Calculated properties

Hf2CaSrO6 in P4/mmm, with the lattice vectors of SrCaTi2O6 by PW91 -> m_h* (harmonic average over directions) 0.530 m₀
Au2Li in Cmmm by PBE+D3(BJ) (remark: doubtful: it includes the strain energy of another functional's geometry) -> formation energy per atom -0.30 eV/atom
MoPtNiAl3 in Amm2, -1.2% uniaxial strain along [100] by DFT-LDA -> density of states N(E) averaged over approximately E_F ± 0.2 eV 0.694 states/eV per atom
cubic ZrBaO3 by DFT (PBEsol) -> ν (Hill average) 0.250, longitudinal sound velocity v_l (polycrystalline) 6.836 km/s, aggregate shear-wave velocity V_S 3.949 km/s, Debye temperature from elastic constants 533.9 K; vs expt.: Poisson's ratio = 0.237 (polycrystal, 96% dense, 298 K), Debye temperature = 544 K (from elastic constants, ultrasonic pulse echo)
Zr3SrPb2O9 in P4/mmm by HSE06 hybrid DFT -> calculated smallest valence-to-conduction band gap at the same k-point 3.999 eV
Ta2Mo2S5Se3 in Pm, +1% biaxial strain in the (001) plane, other dimensions held by PBE+D3(BJ) -> mean NN distance 2.461 angstrom, shortest Mo nearest-neighbour distance 2.420 angstrom, longest Mo bond length in the first coordination shell 2.559 angstrom
In2AlSbAs2 in I-4m2, -2% biaxial strain in the (001) plane by PET-OMat-S (machine-learned potential) -> energy relative to the unstrained structure 5.141 meV atom⁻¹, average of the two in-plane principal stresses (tension taken as positive) -1.425 GPa
ZrTe2 in Fd-3m by SevenNet-l3i5 (machine-learned potential) -> formation energy per atom -0.87 eV/atom; vs expt.: ZrTe2 (P-3m1): formation enthalpy = -294.1 kJ/mol (powder, 298.15 K, fluorine combustion calorimetry)
CaSe in Fm-3m, with the lattice vectors of CaS by DFT (PBE) -> static dielectric constant ε_0 10.5; vs expt.: unstrained CaSe (Fm-3m): static permittivity = 7.8
zinc-blende AlAs in F-43m, +1% (001) biaxial strain, out-of-plane dimension fixed by DFT (PBE) (remark: without LO-TO splitting) -> highest optical phonon frequency at Γ 338 cm-1; vs expt.: unstrained AlAs (zinc blende, F-43m): highest zone-centre phonon = 363 cm⁻¹ (Raman)
rock-salt KBr in Fm-3m by PBE+D3 -> calculated smallest valence-to-conduction band gap at the same k-point 4.248 eV; vs expt.: band gap = 7.4 eV
VMoS4 in P-6m2 by rev-vdW-DF2 -> a-axis lattice constant 3.164 angstrom, c lattice constant 12.07 angstrom, volumetric mass density 4.365 g/cm³, mean NN distance 2.380 angstrom, shortest Mo nearest-neighbour distance 2.407 angstrom, longest Mo bond length in the first coordination shell 2.407 angstrom
ordered GaTe0.5Se0.5 in Fmmm, (001) biaxial strain, ε = +0.5% by DFT (PBE) -> longest Ga bond length in the first coordination shell 3.423 angstrom, out-of-plane strain normal to (001) -0.275 %
PdCoFe2B4 in Pm by DFT (PBEsol) -> cell volume per atom 8.3 Å^3/atom
B4N3P in Cm, +1.5% biaxial strain in the (001) plane by DFT (PBEsol) -> a-axis lattice constant 10.37 angstrom, unit-cell parameter b 2.745 angstrom, c lattice constant 4.741 angstrom, volumetric mass density 3.244 g/cm³, mean NN distance 1.640 angstrom, shortest P nearest-neighbour distance 1.806 angstrom
Fe2MgO4 in I41/amd by SCAN -> calculated smallest valence-to-conduction band gap at the same k-point 0.871 eV
FeCs3F6 in Fm-3m by PBE+U -> formation energy per atom -2.93 eV/atom
TaZrSiGe in Pmm2, 16 GPa by DFT (PBE) -> cell volume per atom 15.9 Å^3/atom
AlFeMnAs in P21, +2% axial strain in the [100] direction by LAK -> density of states N(E) averaged over approximately E_F ± 0.2 eV 0.438 states/eV per atom, DOS spin polarization near E_F -6.13 %, maximum atom-resolved spin moment 2.867 Bohr magnetons
LiAu2N in P4/mmm by DFT (PBEsol) -> minimum optical phonon frequency ω_min at the Γ point (imaginary modes negative) -97.71 cm-1
SnLiCsN2 in P-4m2, (001) biaxial strain, ε = +0.5% by GW (G0W0@PBE) -> calculated smallest valence-to-conduction band gap at the same k-point 1.367 eV
PtFe7 in Im-3m by EAM (force field) -> minimum optical phonon frequency ω_min at the Γ point (imaginary modes negative) 102.6 cm-1
Al2YN3 in P-3m1, with the lattice vectors of YSc2N3 by HSE06 hybrid DFT -> calculated smallest valence-to-conduction band gap at the same k-point 2.589 eV
Co5Sc3B2 in P4/mbm by DFT (PBE) -> magnetic moment per atom 0.00 μB per atom